1. PbMgSnS3 (P3m1): DFT-PBEsol formation energy -0.79 eV/atom
2. Sr2FeWO6 (Fm-3m): PBEsol+SOC magnetic moment per atom 0.40 μ_B/atom
3. V4ZnC2P (P-6m2): r²SCAN+D3(BJ)-ATM formation energy -0.64 eV/atom
4. MgCd4S2Te3 (R3m): hybrid DFT (HSE06) theoretical min. direct gap 0.967 eV
5. SrAg2S2 (I4_1/amd), +2% strain along [110], no Poisson relaxation: hybrid DFT (HSE06) theoretical electronic band gap 3.07 eV
6. IrPS (P2_13): DFT-PBEsol softest optical mode frequency at q = 0 (negative if unstable) 138.7 cm⁻¹
7. LiAlO2 (R-3m): AM05 theoretical electronic band gap 4.04 eV
8. Y2ZrIn2 (Immm): hybrid DFT (HSE06) theoretical electronic band gap 0.00 eV
9. NiAlSb (F-43m): PBEsol+DMFT largest lasting magnetic moment of any d shell in the paramagnetic regime 0.039 μ_B, largest instantaneous d-shell moment m_inst 0.943 μ_B, ratio of the quasiparticle effective mass to the band mass 1.099
10. Cd2Si2P3As (C2): DFT (r2SCAN) directionally averaged hole effective mass (harmonic mean) 0.259 m₀
11. SrSi2 (P63/mmc): hybrid DFT (HSE06) (remark: doubtful: it includes the strain energy of another functional's geometry) formation energy -0.33 eV/atom [lab value: SrSi2 (I41/amd): formation enthalpy = -120.9 kJ/mol (298 K, Knudsen effusion mass spectrometry and weight loss)]
12. CdZn5O6 (C222): hybrid DFT (HSE06) theoretical min. direct gap 2.035 eV
13. Na2AlGaSe4 (I-42m): r²SCAN+D3(BJ)-ATM softest optical mode frequency at q = 0 (negative if unstable) 74.00 cm⁻¹, mean clamped-ion dielectric constant 5.471, directionally averaged long-wavelength refractive index 2.339, linear birefringence (e-ray index minus o-ray index) 0.265
14. SrMg2TeO6 (R-3): MACE-MPA-0+D3(BJ) (machine-learned potential) V/N 12.7 A^3/atom
15. BaMgF2 (R-3m): PET-MAD-S 1.6 (machine-learned potential) softest optical mode frequency at q = 0 (negative if unstable) 123.6 cm⁻¹
16. Zn5S2SeTe2 (R3m): hybrid DFT (HSE06) formation energy -0.75 eV/atom
17. ZnNiP (P4/nmm): SCAN V/N 12.9 A^3/atom
18. BeZn4SSe4 (R3m): DFT-PBEsol V/N 20.6 A^3/atom
19. TiGeSi (F222): HISS density of electronic states g(E) within roughly 0.2 eV on either side of the Fermi level 0.261 states/eV per atom
20. Sc4AuCu3 (P4/mmm): DFT (r2SCAN) formation energy -0.44 eV/atom
21. MgH2CdO2Cl2 (P3m1): revM06 theoretical electronic band gap 6.25 eV
22. Ca3SiO5 (P-43m): DFT (r2SCAN) electron band mass 0.45 m₀
23. MnIrO3 (R-3): vdW-DF2 (remark: not the ground state) density of electronic states g(E) within roughly 0.2 eV on either side of the Fermi level 0.827 states/eV per atom, maximum local spin moment 3.922 μ_B
24. BeZnS2 (I-42d): DFT (r2SCAN) directionally averaged hole effective mass (harmonic mean) 0.626 m₀
25. FeGa2 (Fddd): DFT (r2SCAN) theoretical electronic band gap 0.31 eV
26. In2AsN (P4/mmm): RPA@r²SCAN (remark: doubtful: the cell and its end members may not have kept one structure) energy of mixing ΔE_mix (reference states: InN and InAs, both in space group Fm-3m) 478.3 meV/atom
27. MgSiAsP (I212121): SCAN+rVV10 electron band mass 0.34 m₀
28. V8Ir (I4/mmm): DFT-PBEsol V/N 13.0 A^3/atom
29. HfNb2Mo (P4/mmm): PET-OMAD-S (machine-learned potential) V/N 17.8 A^3/atom
30. YBiO4 (C2/c): DFT-PBEsol softest optical mode frequency at q = 0 (negative if unstable) 99.33 cm⁻¹
31. Hf5W (P4/mmm): DFT-PBEsol V/N 20.4 A^3/atom
32. Ag2Al2STeSe2 (C2): DD-r²SCANH theoretical min. direct gap 2.731 eV